First-principles data

crystal  symmetry  case  theory  remark  result  measured
TaNbW2  P2/m, No. 10  +2% equibiaxial strain in (001)  DFT (PBEsol)  -  volume 17 Å³ per atom  -
In2Ga3AlN6  Pm, No. 6  -0.75% equibiaxial strain in (001)  PET-OMat-S (machine-learned potential)  -  energy relative to the unstrained cell 1.396 meV/atom; mean in-plane stress, positive in tension -2.418 GPa  -
tungsten disulfide (WS2)  P63/mmc, No. 194  -  PBE+D3(BJ)  -  electron effective mass 0.50 electron masses  -
Cu2InGaTe4  I-4, No. 82  -  PET-OMat-S (machine-learned potential)  -  volume 30 Å³ per atom  -
Hg2STe  R3m, No. 160  -  DFT-LDA  -  volume 29 Å³ per atom  -
SnGe4S2Se3  R3m, No. 160  -  r2SCAN+rVV10  -  formation energy -0.3 eV per atom  -
MoSSe  P-6m2, No. 187  ordered P-6m2 structure with 5% unlike-atom pairs  PET-OMAD-S+D3(BJ) (machine-learned potential)  -  energy relative to the P-6m2 order with 30% unlike pairs 2.584 meV/atom  -
NdCo4P12  Im-3, No. 204  -  DFT (PBE)  -  volume 14 Å³ per atom  -
ScAsSe2Te  -  2D slab  WC  doubtful  electron affinity 5.1 eV  -
WCu  R-3m  -2.25% biaxial strain in the (0001) plane  SevenNet-0 (machine-learned potential)  -  volume 14 Å³ per atom  -
CsKCl2  Cmcm, No. 63  -  DFT (PBEsol)  -  static dielectric constant 9  -
hcp cobalt  -  -  DFT (PBEsol)  without LO-TO splitting  highest zone-center phonon 268 cm⁻¹  -
cubic Rb2AgSbCl6  -  +1.2% equibiaxial strain in (111)  r2SCAN meta-GGA  -  lattice constant a 10.65 Å; density 3.378 g/cm³; mean distance to the nearest neighbour 2.864 Å; shortest distance from Ag to its first shell of neighbours 2.680 Å; longest distance from Ag to its first shell of neighbours 2.680 Å; strain normal to the (111) plane -1.446 %  -
Ti4MoAl3  Cm, No. 8  -  r2SCAN meta-GGA  -  volume 16 Å³ per atom  -
ditantalum boride (Ta2B)  P-3m1, No. 164  -  DFT (PBEsol)  -  volume 14 Å³ per atom  Ta2B (I4/mcm): volume 13.56 Å³/atom (diffraction)
HfV3Si4  Pm  -  r2SCAN meta-GGA  -  density of states within about 0.2 eV of the Fermi level 0.665 states/eV per atom  -